Computed values

PET-OMAD-S (machine-learned potential) run on Pt2Zn4AlSi (P-6m2, No. 187) finished: Voigt–Reuss–Hill shear modulus = 46.51 GPa, Hill Young's modulus EH = 124.9 GPa, single-crystal elastic constant C11 = 228.7 GPa, single-crystal elastic constant C12 = 128.9 GPa, single-crystal elastic constant C13 = 65.52 GPa, single-crystal elastic constant C33 = 225.2 GPa
HSE06 run on BaNiTe2O8 (R-3), spins up-up-down finished: maximum atom-resolved spin moment = 1.690 Bohr magnetons, relative energy E_rel (ferromagnetic start = 0) = 0.578 meV per Ni atom
r2SCAN-L run on Zr3Cu4SiGe (P-6, No. 174) finished: mean density of states in a window of roughly ±0.2 eV centred on EF = 0.367 states/eV per atom
PBEsol run on Sr2Ni4Mg3Zn3 (P2/m, No. 10) finished: formation energy = -0.1 eV/atom
RPA@r2SCAN run on IrSnTe4 (P2/m, No. 10) finished: formation energy = -0.3 eV/atom
SevenNet-0 (machine-learned potential) run on YbNi2Ge2 (I4/mmm), -1.5% uniaxial strain along [001] finished: volume per atom = 16 Å³ per atom
rVV10 run on SiH3BrClF (Pnma, No. 62) finished: computed bandgap = 1.9 eV
LDA run on orthorhombic SiSe2 (remark: without LO-TO splitting) finished: highest Γ-point phonon frequency = 503 cm^-1; vs experiment: highest zone-centre phonon = 515 cm⁻¹ (bulk chain structure of edge-sharing tetrahedra, Raman)
PBEsol run on Fe4Ni3 (I4/mmm, No. 139) finished: net magnetic moment μ = 1.8 μ_B/atom
PBEsol run on CrSi (P213, No. 198), +3% (110) biaxial strain finished: computed bandgap = 0.0 eV; vs experiment: unstrained CrSi (P213): band gap = 0 eV (metallic, no gap)
PBEsol run on Be3ZnTe3S (R3m, No. 160), Cm atomic arrangement with 50% mixed pairs finished: volume per atom = 21 Å³ per atom
PBEsol+DMFT run on MnTe (I4/m, No. 87) finished: largest lasting magnetic moment of any d shell in the paramagnetic regime = 4.082 Bohr magnetons, highest instantaneous on-site magnetic moment of the d electrons = 4.155 Bohr magnetons